Zn5S2Se2Te (I-4m2, #119), (100) surface plane, 8.1 Å slab by PBE+D3(BJ) -> calculated band-gap energy 1.49 eV
BiSbTe3 (R3m, #160), neutral vacancy on the bismuth sublattice, periodic cell with 35 atoms by PBE+D3(BJ) (remark: doubtful) -> total magnetic moment per cell 0.092 μB, largest on-site spin moment 0.006 μB
ordered Ga0.5Al0.5N, thin film exposing the (110) face, thickness ≈ 10 Å, indexed as {100} in the underlying cubic cell, In substituted for the outermost Al by PBE -> work function 3.14 eV
α-SnSe (Pnma, #62), two-dimensional structure, layer count 2 by HSE06@PBE -> calculated band-gap energy 1.28 eV [measured: SnSe (alpha phase monolayer, staggered black-phosphorus type, Pnma): band gap = 2.12 eV (monolayer, film, 4.2 K, scanning tunneling spectroscopy)]
LiNbS3 (R3c, #161), (11-20) surface plane, 6.3 Å slab by PET-MAD-S 1.6 (machine-learned potential) -> specific surface energy 0.32 J/m²
Hf2ZrTiO8 (P2) by PBEsol -> cell length a 5.550 angstrom, lattice parameter b 5.556 angstrom, lattice parameter c 5.856 angstrom
AuSn4 (C2/c, #15), neutral tin self-interstitial, periodic cell with 30 atoms by PBEsol -> near-Fermi-level density of states (DOS, window half-width ≈ 0.4 eV) 0.428 states/eV per atom
In2AlSb3 (P3m1, #156), (11-20) surface plane, 6.8 Å slab by PBEsol -> EA 4.64 eV
Ga4Al4As3Sb5 (P1, #1), neutral arsenic on the aluminum site (site 1 of 4), pure-element reservoirs, 32-atom supercell by PBE (remark: doubtful) -> formation energy 1.35 eV
Si by optB86b-vdW -> calculated minimum vertical band gap 2.576 eV [measured: smallest direct gap = 3.4 eV (300 K)]
Cs4H4SeS3O16 (P1, #1) by PBE -> volume 18.4 Å3/atom
TiMo2ReS8 (Pmm2, #25), neutral sulfur on the molybdenum site (site 2 of 2), pure-element reservoirs, 24-atom supercell by r2SCAN (remark: doubtful: it includes the strain energy of another functional's geometry) -> formation energy 4.98 eV